With HSEsol, we obtain for Ti₂CuGe in P4/mmm, no. 123 (+1% biaxial strain in (001), no Poisson relaxation) (remark: doubtful: differences from other cells or methods may come from unequal k-meshes, smearings or other settings; without LO-TO splitting) a highest optical phonon frequency at Γ of 336 cm⁻¹.
Calculations on B₇N₅P₂ in I4̄m2, no. 119 with GGA-PBEsol (remark: without LO-TO splitting) yield a highest optical phonon frequency at Γ of 1117 cm⁻¹.
Calculations on TaNb₂Hg₆In₃ in Cmmm, no. 65 with GGA-PBEsol (remark: without LO-TO splitting) yield a highest optical phonon frequency at Γ of 203 cm⁻¹.
Calculations on Ag2Ga2SSe3 in C2 (+0.8% biaxial strain in the (001) plane) with HSE06 (remark: without LO-TO splitting) yield a highest optical phonon frequency at Γ of 335 cm⁻¹.
With GGA-PBEsol, we obtain for B₂Ga₂Al₃Sb₇ in R3m, no. 160 (remark: without LO-TO splitting) a highest optical phonon frequency at Γ of 536 cm⁻¹.
With GGA-PBEsol, we obtain for PdNiO₂ in R3̄m, no. 166 (remark: without LO-TO splitting) a highest optical phonon frequency at Γ of 621 cm⁻¹.
Calculations on rhombohedral KNbO3 in R3m (+1.5% uniaxial strain along [1-100], other dimensions held) with r²SCAN (remark: without LO-TO splitting) yield a highest optical phonon frequency at Γ of 592 cm⁻¹. In experiments on unstrained KNbO3 (R3m), the highest zone-centre phonon is 600 cm⁻¹ (A1(TO) frequency).
With PET-OMAD-S (machine-learned potential), we obtain for HfGeSe in P4/nmm, no. 129 (remark: without LO-TO splitting) a highest optical phonon frequency at Γ of 212 cm⁻¹.
Calculations on Rh₂PdZn₃ in P4/mmm, no. 123 (+1% biaxial strain in (100), no Poisson relaxation) with PET-OMat-S (machine-learned potential) (remark: without LO-TO splitting) yield a highest optical phonon frequency at Γ of 206 cm⁻¹.
Calculations on HgBe₃S₂Se₂ in Pmm2, no. 25 (-1.6% isotropic strain within the (001) plane) with GGA-PBEsol (remark: without LO-TO splitting) yield a highest optical phonon frequency at Γ of 610 cm⁻¹.
Calculations on Na₂GeN₂ in I4/mmm, no. 139 (+1.5% isotropic strain within the (100) plane) with HSEsol (remark: without LO-TO splitting) yield a highest optical phonon frequency at Γ of 996 cm⁻¹.
With SOGGA, we obtain for Mg₂CuAlSe₄ in I4̄2m, no. 121 (-1.5% isotropic strain within the (100) plane) (remark: without LO-TO splitting) a highest optical phonon frequency at Γ of 353 cm⁻¹.
With r²SCAN, we obtain for anatase TiO₂ in I4₁/amd, no. 141 (shear strain of +1.5% between the [100] and [001] directions) (remark: without LO-TO splitting) a highest optical phonon frequency at Γ of 631 cm⁻¹. As measured, unstrained TiO2 (anatase, I41/amd) has a highest zone-centre phonon of 639 cm⁻¹ (powder, Raman).
Calculations on ScNbRu₄ in F4̄3m, no. 216 (in the ScNbCo₄ lattice) with r²SCAN (remark: without LO-TO splitting) yield a highest optical phonon frequency at Γ of 475 cm⁻¹.
Calculations on δ-AuSn in P63/mmc (+1% uniaxial strain along [1-100]) with r²SCAN (remark: doubtful: the k-mesh, or the interpolation on it, may be too coarse; without LO-TO splitting) yield a highest optical phonon frequency at Γ of 158 cm⁻¹.
With GGA-PBEsol, we obtain for ordered Sc₀.₅In₀.₂₅Ga₀.₂₅N in Cmmm, no. 65 (remark: without LO-TO splitting) a highest optical phonon frequency at Γ of 627 cm⁻¹.
With rev-vdW-DF2, we obtain for LiO2Cl in Cmcm (at 3 GPa) (remark: doubtful: the differences between the cells may be largely numerical noise or rounding; without LO-TO splitting) a highest optical phonon frequency at Γ of 763 cm⁻¹.
With SG4, we obtain for SrNiSeO₆ in P312, no. 149 (remark: without LO-TO splitting) a highest optical phonon frequency at Γ of 698 cm⁻¹.
With HISS, we obtain for Fe₂CoGe in P4/mmm, no. 123 (remark: without LO-TO splitting) a highest optical phonon frequency at Γ of 274 cm⁻¹.
With GGA-PBEsol, we obtain for ScGeIO₆ in P312, no. 149 (remark: without LO-TO splitting) a highest optical phonon frequency at Γ of 619 cm⁻¹.
With r²SCAN+D3(BJ)-ATM, we obtain for NH4I in Imm2 (on the lattice of NH4At) (remark: without LO-TO splitting) a highest optical phonon frequency at Γ of 3435 cm⁻¹.
Calculations on LaPdGe in I4₁md, no. 109 with GGA-PBEsol (remark: without LO-TO splitting) yield a highest optical phonon frequency at Γ of 237 cm⁻¹.
Calculations on Cd3Hg3Se2Te4 in Cm (+2.4% uniaxial strain along [010]) with r²SCAN (remark: without LO-TO splitting) yield a highest optical phonon frequency at Γ of 172 cm⁻¹.
Calculations on B33 NiTi in Cmcm, no. 63 with LDA (remark: without LO-TO splitting) yield a highest optical phonon frequency at Γ of 265 cm⁻¹.